First-principles data

When CoCsF6Fe (space group C2/m) is calculated with r2SCAN+U, the maximum magnetic moment on an individual atom is 4.07 μ_B, the magnetization is 0.16 T and the energy by which FM order is favored over the best competing order is -37 meV per magnetic atom.
We ran DFT (r2SCAN) on Au4Ga4Sr (space group I422) and found that its E_form is -0.43 eV/atom.
We ran DFT (r2SCAN) on ordered Zr0.25Ti0.75Si2 (space group Pmm2) and found that its theoretical density is 4.29 g/cc, its E_compound − E_competing phases is 8 meV per atom, its atomization energy per atom is 5.32 eV/atom and its electronic density of states at the Fermi level N(EF) is 0.21 per eV per atom.
We ran r2SCAN+U on F12Mg3Ni2 (space group R3) and found that its theoretical density is 3.75 g/cc and its E_compound − E_competing phases is 36 meV per atom.
We ran DFT (r2SCAN) on F4Na3O2V (space group Pc) and found that its theoretical density is 3.12 g/cc, its E_compound − E_competing phases is 1 meV per atom and its atomization energy per atom is 4.58 eV/atom.
When CrF4Rb2 (space group Cmce) is calculated with r2SCAN+U, the calculated direct gap Eg^dir is 1.87 eV.
When Cl9Pd2Rb5 (space group I4/mmm) is calculated with r2SCAN+rVV10, the calculated band gap Eg is 0.90 eV.
When Cr3O17Ru3Sr5 (space group Cm) is calculated with DFT (r2SCAN), the theoretical density is 5.59 g/cc, the E_compound − E_competing phases is 125 meV per atom and the atomization energy per atom is 5.32 eV/atom.
When HfRuSb (space group P-62m) is calculated with DFT (r2SCAN), the E_form is -0.50 eV/atom.
We ran r2SCAN+U on LiNiO2 (space group I41/a) and found that its mean atomic volume is 8.4 Å³ per atom.
We ran r2SCAN+rVV10 on Br2PY2 (space group P-3m1) and found that its E_form is -2.03 eV/atom.
When ordered Mg0.5Zn0.5Se0.5S0.5 (space group P3m1) is calculated with DFT (r2SCAN), the mean atomic volume is 22.8 Å³ per atom.
We ran DFT (r2SCAN) on LaP2Pd2 (space group I4/mmm) and found that its theoretical density is 7.79 g/cc, its atomization energy per atom is 4.87 eV/atom and its electronic density of states at the Fermi level N(EF) is 0.29 per eV per atom.
We ran r2SCAN+rVV10 on Sr(OH)F·H2O (space group Cm) and found that its magnetization M is 0.00 μB per atom.
Experimentally, Na2CdPb (F-43m) has a volume of 25.22 Å³/atom (diffraction). We ran DFT (r2SCAN) on Na2CdPb (space group P63/mmc) and found that its mean atomic volume is 28.6 Å³ per atom.
We ran hybrid DFT (HSE06) on F6NiTl2 (space group Fm-3m) and found that its calculated direct gap Eg^dir is 2.28 eV.
When AsNdS (space group C2/m) is calculated with DFT-PBE (remark: 4f moments left out), the magnetization M is 0.00 μB per atom.
We ran DFT-PBE on Ba2Pt (space group R-3m) and found that its E_form is -0.67 eV/atom.
When BaBe(BF4)F3 (space group P21) is calculated with DFT (r2SCAN), the mean atomic volume is 13.0 Å³ per atom.
When cubic dicalcium stannide is calculated with r2SCANh, the mean atomic volume is 35.8 Å³ per atom.
We ran DFT (r2SCAN) on Ga3Mg2Mn (space group Cmcm) and found that its mean atomic volume is 16.9 Å³ per atom.
We ran r2SCAN+rVV10 on Cl6PbRa (space group R-3) and found that its E_form is -1.69 eV/atom.
When FeSiTi (space group P-62m) is calculated with DFT-PBE, the magnetization M is 0.12 μB per atom.
When β-chromium(II) diphosphate (compare: mixture) is calculated with LDA against the same mixture, the E(compound) − E(competing-phase mixture) in DFT-LDA is 157 meV per atom.
We ran r2SCAN+U on Mg2NiIrO6 (space group R3) and found that its maximum magnetic moment on an individual atom is 1.53 μ_B and its magnetization is 0.11 T.
We ran DFT (r2SCAN) on Bi2FeKO6 (space group P21) and found that its mean atomic volume is 13.4 Å³ per atom.
We ran r2SCAN+rVV10 on K3TaMn2As4 (space group Cm) and found that its maximum magnetic moment on an individual atom is 4.12 μ_B, its magnetization is 0.00 T and its energy by which FM order is favored over the best competing order is -79 meV per magnetic atom.
When CuGaNd (space group Pnma) is calculated with DFT-PBE, the mean atomic volume is 20.5 Å³ per atom.
Measurements on Pd4S (P-421c) find a density of 10.27 g/cm³ (single crystal, 298 K). We ran r2SCAN+rVV10 on Pd4S (space group I41/amd) and found that its theoretical density is 9.80 g/cc, its E_compound − E_competing phases is 130 meV per atom, its atomization energy per atom is 4.27 eV/atom and its electronic density of states at the Fermi level N(EF) is 0.27 per eV per atom.
We ran r2SCAN+D4 on F2Hg4S (space group Pnn2) and found that its theoretical density is 9.88 g/cc and its E_compound − E_competing phases is 51 meV per atom.
When MgN2Ti (space group R-3m) is calculated with DFT-PBE, the shear modulus is 153 GPa and the Young's modulus is 366 GPa.
When AgCl6MoPd (space group P21212) is calculated with r2SCAN+U+rVV10, the magnetization M is 0.00 μB per atom.